Computed values

## GaAlBP<sub>3</sub> [#44]
DFT-PBEsol results
remark: without LO-TO splitting
top optical phonon: 643 cm⁻¹

## Sr<sub>2</sub>Au<sub>2</sub>AsPO<sub>8</sub> [#38]
MACE-MPA-0 (machine-learned potential) results
remark: without LO-TO splitting
top optical phonon: 904 cm⁻¹

## TiAgF6 [P-1]
DFT-r2SCAN results
remark: without LO-TO splitting
top optical phonon: 629 cm⁻¹

## Si5C [P3m1]
DFT-r2SCAN results
remark: without LO-TO splitting
top optical phonon: 737 cm⁻¹

## Rb<sub>3</sub>AgO<sub>2</sub> [#72]
MACE-MPA-0 (machine-learned potential) results
remark: without LO-TO splitting
top optical phonon: 395 cm⁻¹

## Ba<sub>3</sub>Sb<sub>2</sub>O<sub>8</sub> [#166], (0001) biaxial strain, ε<sub>∥</sub> = +2.4%, ε<sub>⊥</sub> = 0
DFT-HSE06 results
remark: without LO-TO splitting
top optical phonon: 780 cm⁻¹

## Pt<sub>3</sub>Se<sub>2</sub> [#155]
DFT-PBEsol results
remark: without LO-TO splitting
top optical phonon: 209 cm⁻¹

## ordered BeSn<sub>0.5</sub>Si<sub>0.5</sub>As<sub>2</sub> [#82], -0.8% (110) biaxial strain
DFT-HSE06 results
remark: without LO-TO splitting
top optical phonon: 573 cm⁻¹

## pyrite-type magnesium dioxide
DFT (LDA) results
remark: without LO-TO splitting
top optical phonon: 930 cm⁻¹

## ZnCrF6 [R-3]
LDA+U results
remark: doubtful: it relaxed to a cell whose proportions differ from the given one's by over 8%; without LO-TO splitting
top optical phonon: 613 cm⁻¹

## LaInF<sub>6</sub> [#148]
SevenNet-l3i5 (machine-learned potential) results
remark: without LO-TO splitting
top optical phonon: 585 cm⁻¹

## Ti<sub>2</sub>W<sub>3</sub> [#166]
PET-OMAD-S (machine-learned potential) results
remark: without LO-TO splitting
top optical phonon: 281 cm⁻¹

## RbCdP [#187]
PET-OMat-S (machine-learned potential) results
remark: without LO-TO splitting
top optical phonon: 253 cm⁻¹

## BaSeI [#71]
PET-MAD-S 1.6 (machine-learned potential) results
remark: without LO-TO splitting
top optical phonon: 277 cm⁻¹

## SrAuCuGe<sub>2</sub> [#119]
HSE12 results
remark: without LO-TO splitting
top optical phonon: 225 cm⁻¹

## PdSnSeS<sub>2</sub> [#12]
rVV10 results
remark: without LO-TO splitting
top optical phonon: 341 cm⁻¹

## ordered Cd<sub>0.5</sub>Zn<sub>0.5</sub>Te [#31]
DFT-r2SCAN results
remark: without LO-TO splitting
top optical phonon: 173 cm⁻¹

## BaSrAgBi [#216]
DFT-HSE06 results
remark: without LO-TO splitting
top optical phonon: 97 cm⁻¹

## BiTeF [P3m1], +0.8% uniaxial strain along [11-20]
rVV10 results
remark: without LO-TO splitting
top optical phonon: 165 cm⁻¹

## cubic mercuric telluride [#216], under uniaxial strain of -1% in the [111] direction
SG4 results
remark: without LO-TO splitting
top optical phonon: 111 cm⁻¹
expt.: HgTe (zinc blende, F-43m): highest zone-centre phonon = 116 cm⁻¹ (film, 1.5 K, resonant Raman scattering)

## Li2TiI6 [R-3, #148]
DFT (LDA) results
remark: without LO-TO splitting
top optical phonon: 301 cm⁻¹

## tantalum digermanide (TaGe<sub>2</sub>) [#139]
DFT (LDA) results
remark: without LO-TO splitting
top optical phonon: 230 cm⁻¹

## elemental fluorine (F) [#166], under 2 GPa pressure
DFT (LDA) results
remark: without LO-TO splitting
top optical phonon: 985 cm⁻¹

## B2 CoZr
DFT (LDA) results
remark: not the ground state; without LO-TO splitting
top optical phonon: 185 cm⁻¹